crystal	symmetry	system	theory	remark	result	experimental value
orthorhombic ZnGePAs	I2_12_12_1, orthorhombic	+1% strain applied along the [010] axis	PBE	-	maximum first-shell Ge–neighbour separation r_max 2.462 angstrom; average transverse strain -0.301 %	-
rock-salt InN	Fm-3m	-0.75% biaxial strain in the (001) plane	LDA	-	V/N 12.3 Å^3/atom	unstrained InN (P63mc): volume 15.39 Å³/atom (diffraction)
MoS2	-	sheet, +1.6% uniaxial strain in its plane, at right angles to a shortest lattice vector	PET-OMAD-S (machine-learned potential)	-	E_strained − E_unstrained 2.240 meV/atom; in-plane uniaxial stress (+ tensile, − compressive) 1.720 N/m	-
hexagonal SnSiC2	P6_3mc, hexagonal	-	PBE	-	E_form 0.40 eV atom⁻¹	-
trigonal Ga2AlN3	P3m1, trigonal	+1.2% (10-10) biaxial strain	HSE06@PBE	-	calculated band gap 3.22 eV	Ga2AlN3 (alloy, P63mc): band gap 4.09 eV (film, photoluminescence peak)
CaAgGaSb2	P3m1	+1% biaxial strain in the (0001) plane	LDA	-	mean density of states in a window of roughly ±0.2 eV centred on E_F 0.297 states/eV per atom	-
hexagonal InNbS4	P-6m2, hexagonal	+1% strain applied along the [11-20] axis	optB88-vdW	-	V/N 21.5 Å^3/atom	-
rhombohedral ZnSiN2	R3m, rhombohedral	-0.75% strain applied along the [11-20] axis	PET-OMAD-S (machine-learned potential)	-	E_strained − E_unstrained 0.484 meV/atom; uniaxial stress (tension positive) -1.936 GPa	-
rhombohedral YInN2	R-3m, rhombohedral	-	HSE06	doubtful: it includes the strain energy of another functional's geometry	ΔE vs. P-3m1 order -18.28 meV/atom	-
zinc-blende GaP	F-43m	-	r2SCAN	without LO-TO splitting	highest-frequency Γ mode without LO–TO splitting 362 cm^-1	highest zone-centre phonon 366 cm⁻¹ (300 K, infrared reflectivity)
ZrGeO4	P4/nbm	-	SevenNet-0 (machine-learned potential)	without LO-TO splitting	highest-frequency Γ mode without LO–TO splitting 758 cm^-1	ZrGeO4 (I41/a): highest zone-centre phonon 802 cm⁻¹ (powder, Raman spectroscopy)
hexagonal NbAs	P-6m2, hexagonal	-	PBEsol	without LO-TO splitting	highest-frequency Γ mode without LO–TO splitting 265 cm^-1	NbAs (non-centrosymmetric body-centred tetragonal (NbAs type), I41md): highest zone-centre phonon 268.2 cm⁻¹ (single crystal, 300 K, polarized micro-Raman)
orthorhombic FeSn2	Fmmm, orthorhombic	+2% strain applied along the [001] axis	PW91	-	magnetic moment 0.00 μB/atom	-
trigonal TaNb3N4	P3m1, trigonal	-	PBE	-	V/N 13.2 Å^3/atom	-
chalcopyrite ZnGeAs2	-	+1.5% strain applied along the [001] axis	PBE+D3(BJ)	-	E_strained − E_unstrained 1.059 meV/atom; uniaxial stress (tension positive) 1.064 GPa	-
hexagonal Zn	P6/mmm, hexagonal	-	PBE	-	mean density of states in a window of roughly ±0.2 eV centred on E_F 0.321 states/eV per atom; average Fermi velocity 12.96 10⁵ m/s	-